First-principles data

According to PBEsol, AgCuAl$_{2}$ (P$\bar{6}$m2, hexagonal) (+3% biaxial strain in the (10-10) plane) has a lattice constant c of 8.640 Å, a D$_{calc}$ of 6.116 g/cc, a mean nearest-neighbour (NN) spacing of 2.639 Å, a minimum first-shell distance around Al of 2.579 Å, a longest Al–neighbour distance in the first coordination sphere of 2.935 Å and an ε$_{zz}$ (z normal to the (10$\bar{1}$0) plane) of -2.228 %.

According to PBE+D3(BJ), Re$_{2}$SSe$_{2}$Te (P3m1, trigonal) (remark: doubtful) has a lattice constant c of 12.73 Å.

According to PBE+D3(BJ), skippenite (Bi$_{2}$Se$_{2}$Te) (+0.8% uniaxial strain along [11-20]) (remark: doubtful) has a lattice constant c of 28.78 Å. Experimentally, unstrained Bi2Se2Te (skippenite, R-3m) has a = 4.183, c = 29.12 Å.

At the PBEsol level, HfSiC$_{2}$ (R3m, rhombohedral) (remark: doubtful) shows a lattice constant c of 16.69 Å.

According to rVV10, SrSnO$_{2}$ (Cmc2$_{1}$, orthorhombic) (remark: doubtful) has a lattice constant c of 10.63 Å.

According to PBE, ferroelectric lithium niobate (+1.2% biaxial strain in the (11-20) plane) has a lattice constant c of 14.18 Å, a D$_{calc}$ of 4.434 g/cc, a mean nearest-neighbour (NN) spacing of 1.923 Å, a minimum first-shell distance around O of 1.876 Å, a longest O–neighbour distance in the first coordination sphere of 2.294 Å and an ε$_{zz}$ (z normal to the (11$\bar{2}$0) plane) of -0.720 %. Experimentally, unstrained LiNbO3 (R3c) has a = 5.148, c = 13.848 Å (powder XRD). Experimentally, unstrained LiNbO3 (trigonal, R3c) has a density of 4.64 g/cm³ (X-ray density).

At the PBEsol level, LaYAl$_{2}$O$_{6}$ (I$\bar{4}$2m, tetragonal) (-3.6% uniaxial strain along [100]) shows a lattice constant c of 7.638 Å, a D$_{calc}$ of 6.120 g/cc, a mean nearest-neighbour (NN) spacing of 1.979 Å, a minimum first-shell distance around Al of 1.862 Å, a longest Al–neighbour distance in the first coordination sphere of 1.912 Å and a mean ε$_{trans}$ of 0.882 %.

At the PBEsol level, alpha-cristobalite silica (+2.4% uniaxial strain along [100]) shows a lattice constant c of 7.076 Å, a D$_{calc}$ of 2.162 g/cc, a mean nearest-neighbour (NN) spacing of 1.619 Å, a minimum first-shell distance around Si of 1.618 Å, a longest Si–neighbour distance in the first coordination sphere of 1.620 Å and a mean ε$_{trans}$ of 0.295 %. Experimentally, unstrained SiO2 (cristobalite, P41212) has a density of 2.26 g/cm³ (X-ray density, phase in fly ash sintered at 1200 C, X-ray diffraction). Experimentally, unstrained SiO2 (α cristobalite, P41212) has a = 4.97, c = 6.92 Å.

According to PBE, WMoN2 (P-3m1) (+0.8% biaxial strain in the (10-10) plane) has a lattice constant c of 5.798 Å, a D$_{calc}$ of 12.44 g/cc, a mean nearest-neighbour (NN) spacing of 2.193 Å, a minimum first-shell distance around Mo of 2.200 Å, a longest Mo–neighbour distance in the first coordination sphere of 2.205 Å and an ε$_{zz}$ (z normal to the (10$\bar{1}$0) plane) of -0.546 %.

According to PBE, NaNbS$_{2}$ (P6$_{3}$/mmc, hexagonal) (-2.4% biaxial strain in the (10-10) plane) has a lattice constant c of 13.92 Å, a D$_{calc}$ of 4.287 g/cc, a mean nearest-neighbour (NN) spacing of 2.556 Å, a minimum first-shell distance around Nb of 2.489 Å, a longest Nb–neighbour distance in the first coordination sphere of 2.517 Å and an ε$_{zz}$ (z normal to the (10$\bar{1}$0) plane) of 1.380 %. Experiment gives unstrained NaNbS2 (P63/mmc) a = 3.366, c = 14.52 Å (diffraction).

According to rev-vdW-DF2, boron arsenide (P6$_{3}$/mmc, hexagonal) (remark: doubtful) has a lattice constant c of 7.326 Å.

At the PBEsol level, Ge3Si3N8 (P-6) (+3% uniaxial strain along [1-100]) shows a lattice constant c of 2.996 Å, a D$_{calc}$ of 4.219 g/cc, a mean nearest-neighbour (NN) spacing of 1.778 Å, a minimum first-shell distance around Ge of 1.833 Å, a longest Ge–neighbour distance in the first coordination sphere of 1.884 Å and a mean ε$_{trans}$ of -0.856 %.

At the r²SCAN level, Cu$_{2}$HgCl$_{4}$ (I$\bar{4}$2m, tetragonal) (remark: doubtful) shows a lattice constant c of 12.03 Å.

According to PBEsol, Sr$_{2}$HfTiO$_{6}$ (Pmm2, orthorhombic) (remark: doubtful) has a lattice constant c of 4.079 Å and an average Hf-site bond length (6 nearest neighbors) of 2.044 Å.

According to PBEsol, Fe$_{6}$PtNi (P4/mmm, tetragonal) (remark: doubtful) has a lattice constant c of 6.165 Å.

According to r2SCAN+D3(BJ), 3R-gallium selenide (+2% biaxial strain in the (0001) plane) (remark: doubtful) has a lattice constant c of 23.72 Å and an ε$_{zz}$ (z normal to the (0001) plane) of -1.533 %. Experimentally, unstrained GaSe (3-layer polytype, R3m) has a = 3.75, c = 24 Å.

At the rev-vdW-DF2 level, GeBiSbTe₄ (R3m, no. 160) (uniaxial [11̄00] strain of -1.2%) shows a lattice constant c of 41.54 Å, a D$_{calc}$ of 6.837 g/cc, a mean nearest-neighbour (NN) spacing of 3.012 Å, a minimum first-shell distance around Bi of 3.081 Å, a longest Bi–neighbour distance in the first coordination sphere of 3.219 Å and a mean ε$_{trans}$ of 0.398 %.

At the PBEsol level, ilmenite CdSnO3 (R-3) (+3% biaxial strain in the (10-10) plane) shows a lattice constant c of 15.44 Å, a D$_{calc}$ of 6.870 g/cc, a mean nearest-neighbour (NN) spacing of 2.104 Å, a minimum first-shell distance around O of 2.062 Å, a longest O–neighbour distance in the first coordination sphere of 2.285 Å and an ε$_{zz}$ (z normal to the (10$\bar{1}$0) plane) of -2.602 %. Experimentally, unstrained CdSnO3 (ilmenite, R-3) has a = 5.453, c = 14.96 Å (298 K). Experimentally, unstrained CdSnO3 (perovskite type, Pnma) has a density of 7.615 g/cm³ (X-ray cell volume).

At the PBEsol level, Hf$_{2}$Zn (I4/mmm, tetragonal) (remark: doubtful) shows a lattice constant c of 11.20 Å. In the lab, it shows a = 3.25, c = 11.21 Å (MoSi2 type).

At the PBE level, Cs$_{2}$Sn$_{2}$Cl$_{3}$Br$_{3}$ (P4mm, tetragonal) (+0.8% uniaxial strain along [100]) shows a lattice constant c of 11.52 Å, a D$_{calc}$ of 3.659 g/cc, a mean nearest-neighbour (NN) spacing of 3.076 Å, a minimum first-shell distance around Sn of 2.707 Å, a longest Sn–neighbour distance in the first coordination sphere of 3.010 Å and a mean ε$_{trans}$ of -0.124 %.

At the PBEsol level, TlAlSe$_{2}$ (I4/mcm, tetragonal) (+0.75% biaxial strain in the (100) plane) shows a lattice constant c of 6.378 Å, a D$_{calc}$ of 6.340 g/cc, a mean nearest-neighbour (NN) spacing of 2.618 Å, a minimum first-shell distance around Se of 2.427 Å, a longest Se–neighbour distance in the first coordination sphere of 2.427 Å and an ε$_{zz}$ (z normal to the (100) plane) of -0.560 %. In experiments on unstrained TlAlSe2 (I4/mcm), a = 8.131, c = 6.325 Å.

According to r²SCAN, hexagonal tungsten disilicide (P6$_{2}$22, hexagonal) (+2.25% biaxial strain in the (10-10) plane) has a lattice constant c of 6.760 Å, a D$_{calc}$ of 9.611 g/cc, a mean nearest-neighbour (NN) spacing of 2.598 Å, a minimum first-shell distance around W of 2.607 Å, a longest W–neighbour distance in the first coordination sphere of 2.708 Å and an ε$_{zz}$ (z normal to the (10$\bar{1}$0) plane) of -1.000 %. In experiments on unstrained WSi2 (CrSi2 type (C40), P6222), the density is 10.12 g/cm³ (X-ray density). In experiments on unstrained WSi2 (CrSi2 type, hexagonal, P6222), a = 4.614, c = 6.414 Å (300 K).

At the r2SCAN+rVV10 level, hexagonal molybdenum ditelluride (+1% uniaxial strain along [11-20]) shows a lattice constant c of 14.18 Å, a D$_{calc}$ of 7.497 g/cc, a mean nearest-neighbour (NN) spacing of 2.721 Å, a minimum first-shell distance around Mo of 2.721 Å, a longest Mo–neighbour distance in the first coordination sphere of 2.729 Å and a mean ε$_{trans}$ of -0.228 %. In experiments on unstrained MoTe2 (P63/mmc), the density is 7.7 g/cm³. In experiments on unstrained MoTe2 (P63/mmc), a = 3.52, c = 13.91 Å (single crystal, 100 K, single-crystal X-ray diffraction).

According to r²SCAN, Mg2GaVP4 (I-4) (+2% biaxial strain in the (100) plane) has a lattice constant c of 10.96 Å, a D$_{calc}$ of 2.722 g/cc, a mean nearest-neighbour (NN) spacing of 2.357 Å, a minimum first-shell distance around Mg of 2.568 Å, a longest Mg–neighbour distance in the first coordination sphere of 2.581 Å and an ε$_{zz}$ (z normal to the (100) plane) of -2.513 %.

According to LDA, Ti$_{3}$V$_{2}$CN$_{4}$ (R$\bar{3}$m, rhombohedral) (-1.2% uniaxial strain along [11-20]) has a lattice constant c of 35.90 Å, a D$_{calc}$ of 5.927 g/cc, a mean nearest-neighbour (NN) spacing of 2.054 Å, a minimum first-shell distance around C of 2.023 Å, a longest C–neighbour distance in the first coordination sphere of 2.030 Å and a mean ε$_{trans}$ of 0.294 %.

According to PBEsol, ordered Hf$_{0.75}$Zr$_{0.25}$O$_{2}$ (P$\bar{4}$m2, tetragonal) (+0.8% biaxial strain in the (100) plane) has a lattice constant c of 10.39 Å, a D$_{calc}$ of 9.446 g/cc, a mean nearest-neighbour (NN) spacing of 2.069 Å, a minimum first-shell distance around Zr of 2.065 Å, a longest Zr–neighbour distance in the first coordination sphere of 2.079 Å and an ε$_{zz}$ (z normal to the (100) plane) of -0.614 %.

According to PBEsol, MgZn$_{2}$O$_{3}$ (I$\bar{4}$m2, tetragonal) (+1% biaxial strain in the (100) plane) has a lattice constant c of 13.66 Å, a D$_{calc}$ of 4.693 g/cc, a mean nearest-neighbour (NN) spacing of 1.978 Å, a minimum first-shell distance around Zn of 1.982 Å, a longest Zn–neighbour distance in the first coordination sphere of 1.988 Å and an ε$_{zz}$ (z normal to the (100) plane) of -0.901 %.

According to r2SCAN+D3(BJ), niobium oxytrichloride (P$\bar{4}$2$_{1}$m, tetragonal) (+1.2% uniaxial strain along [100]) has a lattice constant c of 3.879 Å, a D$_{calc}$ of 3.105 g/cc, a mean nearest-neighbour (NN) spacing of 2.135 Å, a minimum first-shell distance around Nb of 1.783 Å, a longest Nb–neighbour distance in the first coordination sphere of 1.783 Å and a mean ε$_{trans}$ of -0.299 %. In the lab, unstrained NbOCl3 (P-421m) shows a = 10.896, c = 3.948 Å (X-ray diffraction). In the lab, unstrained NbOCl3 (P42/mnm) shows a density of 3.05 g/cm³.

At the r²SCAN level, CsCu$_{4}$As$_{3}$ (P4/mmm, tetragonal) (remark: doubtful) shows a lattice constant c of 10.08 Å.

According to PBEsol, Tl$_{4}$AsF (R$\bar{3}$m, rhombohedral) (+2% uniaxial strain along [11-20]) has a lattice constant c of 18.40 Å, a D$_{calc}$ of 9.895 g/cc, a mean nearest-neighbour (NN) spacing of 2.688 Å, a minimum first-shell distance around Tl of 2.469 Å and a longest Tl–neighbour distance in the first coordination sphere of 3.150 Å.

According to PBEsol, TaMo2N3 (P-3m1) (-1.5% biaxial strain in the (10-10) plane) has a lattice constant c of 16.84 Å, a D$_{calc}$ of 11.61 g/cc, a mean nearest-neighbour (NN) spacing of 2.157 Å, a minimum first-shell distance around Ta of 2.176 Å, a longest Ta–neighbour distance in the first coordination sphere of 2.183 Å and an ε$_{zz}$ (z normal to the (10$\bar{1}$0) plane) of 1.320 %.

At the r2SCAN+rVV10 level, HfGeTi$_{2}$O$_{8}$ (Pmm2, orthorhombic) (remark: doubtful) shows a lattice constant c of 11.44 Å.